Calculated properties

Q: What does SevenNet-0 (machine-learned potential) give for ordered Hf0.5Zr0.5O2 (P2_1/m)?
A: The volume is 12 Å³ per atom.

Task: estimate the LDA result for Zn3CdTe4 (P-43m).
Answer: volume 28 Å³ per atom

Q: What does GGA-PBEsol give for Au1 Zn1 (R-3m)?
A: The volume is 15 Å³ per atom.
Measurements on Au1 Zn1 (Pm-3m) find a volume of 16.23 Å³/atom (diffraction).

Task: estimate the MACE-MPA-0+D3(BJ) (machine-learned potential) result for ordered HgS0.8Se0.2 (I-4m2).
Answer: volume 27 Å³ per atom